Benchmark for C14Cl2F8 (P21/c)

Volume: calculated: r2SCAN+D4 12.32 Å³/atom | measured: 12.67 Å³/atom (193 K, diffraction)